Computed values

Calculations on Hf₅Nb₃C₈ in P4/mmm ((100) plane strained biaxially by -0.75%) with DFT-LDA yield an average DOS within approximately ±0.4 eV of the Fermi level of 0.247 states/eV per atom.

Calculations on 2H-WTe2 in P63/mmc with rev-vdW-DF2 yield a single-crystal elastic constant C33 of 46.93 GPa, a single-crystal elastic constant C44 of 21.17 GPa and a Poisson's ratio (Hill) of 0.177.

Calculations on B1 CdTe with DFT-LDA yield a single-crystal elastic constant C44 of 17.71 GPa, a Poisson's ratio (Hill) of 0.329, an isotropic aggregate VP of 3.594 km/s, a polycrystalline shear wave velocity of 1.815 km/s and a Debye temperature from elastic constants of 204.7 K. In experiments on CdTe (phase not stated), the Debye temperature is 158 K (bulk value). In experiments on CdTe (zincblende, F-43m), the Poisson's ratio is 0.41, the longitudinal speed of sound is 3.4 km/s (300 K) and the transverse speed of sound is 1.7 km/s (300 K).

With DFT (PBEsol), we obtain for Si₄GeCSn₂ in Pm a softest optical mode frequency at q = 0 (negative if unstable) of 49.20 cm⁻¹.

Calculations on zinc-blende BAs (shear strain of +1.12% between the [001] and [110] directions) with DFT (PBEsol) yield a softest optical mode frequency at q = 0 (negative if unstable) of 686.5 cm⁻¹, a direction-averaged optical dielectric constant of 9.879 and an isotropically averaged refractive index n(λ → ∞) of 3.143. In experiments on unstrained BAs (F-43m), the refractive index is 3.04 (at 908 nm, Fabry-Perot interference).

Calculations on zinc-blende InAs in F-43m (+1% biaxial strain in the (001) plane) with PBE+D3 yield a computed energy band gap of 0.00 eV. In experiments on unstrained InAs (F-43m), the band gap is 0.35 eV (bulk).

Calculations on CaBi₂SnO₆ in R3̄ ((0001) plane strained biaxially by -1.5%) with DFT (PBE) yield a computed minimum direct energy gap of 2.707 eV.

Calculations on ZrPt₂NiGe₄ in Pm with PET-OMat-S (machine-learned potential) yield a Voigt–Reuss–Hill shear modulus of 23.55 GPa, an isotropic Young's modulus in the Voigt–Reuss–Hill (VRH) scheme of 66.30 GPa, a Poisson's ratio (Hill) of 0.408, an isotropic aggregate VP of 3.872 km/s, a polycrystalline shear wave velocity of 1.528 km/s and a Debye temperature from elastic constants of 200.1 K.